First-principles data

LDA gives ordered Ta0.5Nb0.5WS4 (space group Cmmm, No. 65) a density of 6.635 g/cm³, a mean distance to the nearest neighbour of 2.365 Å, a lattice constant a of 8.298 Å, a lattice constant b of 8.358 Å, a lattice constant c of 6.481 Å and a mean distance from the S site to its 3 nearest neighbours of 2.397 Å. r2SCAN predicts that WTa3N2 (space group Imm2, No. 44) has a density of 16.21 g/cm³, a mean distance to the nearest neighbour of 2.159 Å, a lattice constant a of 4.367 Å, a lattice constant b of 4.376 Å, a lattice constant c of 8.089 Å and a mean distance from the Ta site to its 3 nearest neighbours of 2.180 Å. r2SCAN gives In2PBi (space group R3m, No. 160) a density of 6.149 g/cm³, a mean distance to the nearest neighbour of 2.655 Å, a lattice constant a of 4.457 Å, a lattice constant c of 22.11 Å and a mean distance from the Bi site to its 4 nearest neighbours of 2.853 Å. PBEsol predicts that ZrIn (space group Pm-3m, No. 221) has a density of 7.947 g/cm³, a mean distance to the nearest neighbour of 3.035 Å, a lattice constant a of 3.505 Å and a mean distance from the Zr site to its 8 nearest neighbours of 3.035 Å. r2SCAN predicts that ordered CdSe0.8Te0.2 (space group I-4m2, No. 119) has a density of 5.546 g/cm³, a mean distance to the nearest neighbour of 2.681 Å, a lattice constant a of 4.410 Å, a lattice constant c of 30.96 Å and a mean distance from the Cd site to its 4 nearest neighbours of 2.695 Å. PBE predicts that Ta2Si (space group Fm-3m, No. 225) has a density of 11.72 g/cm³, a mean distance to the nearest neighbour of 2.618 Å, a lattice constant a of 6.046 Å and a mean distance from the Ta site to its 3 nearest neighbours of 2.618 Å. Measurements on Ta2Si (tetragonal, I4/mcm) find a density of 13.54 g/cm³ (theoretical density). PBE gives CSi7 (space group Pm) a density of 2.469 g/cm³, a mean distance to the nearest neighbour of 2.145 Å, a lattice constant a of 6.058 Å, a lattice constant b of 3.640 Å, a lattice constant c of 6.364 Å and a β of the conventional cell of 90.43 °. PBEsol predicts that InAu2N (space group P4/mmm, No. 123) has a density of 9.736 g/cm³, a mean distance to the nearest neighbour of 2.203 Å, a lattice constant a of 4.139 Å, a lattice constant c of 5.205 Å and a mean distance from the In site to its 2 nearest neighbours of 2.602 Å. PBEsol gives B1 CsCl (uniaxially strained by -1% along [110]) a density of 3.430 g/cm³, a mean distance to the nearest neighbour of 3.439 Å, a shortest distance from Cs to its first shell of neighbours of 3.439 Å, a longest distance from Cs to its first shell of neighbours of 3.447 Å and a mean transverse strain of 0.366 %. Experimentally, unstrained CsCl (halite type, Fm-3m) has a density of 3.23 g/cm³ (high-temperature phase). PBE predicts that Li3As (space group Fm-3m, No. 225) has a density of 2.760 g/cm³, a mean distance to the nearest neighbour of 2.655 Å, a lattice constant a of 6.131 Å and a mean distance from the As site to its 8 nearest neighbours of 2.655 Å. Measurements on Li3As (Fm-3m) find a = 6.214 Å (powder X-ray diffraction). Measurements on Li3As (hexagonal, P63/mmc) find a density of 2.42 g/cm³ (calculated density). PBEsol gives ordered PbS0.4Se0.4Te0.2 (space group R-3m, No. 166) a density of 8.163 g/cm³, a mean distance to the nearest neighbour of 3.020 Å, a lattice constant a of 4.304 Å, a lattice constant c of 52.70 Å and a mean distance from the Pb site to its 6 nearest neighbours of 3.045 Å. r2SCAN predicts that beta-CoGa ((001)-plane biaxial strain: -4.5%) has a density of 9.460 g/cm³, a mean distance to the nearest neighbour of 2.456 Å, a shortest distance from Co to its first shell of neighbours of 2.456 Å, a longest distance from Co to its first shell of neighbours of 2.456 Å and a strain normal to the (001) plane of 7.657 %.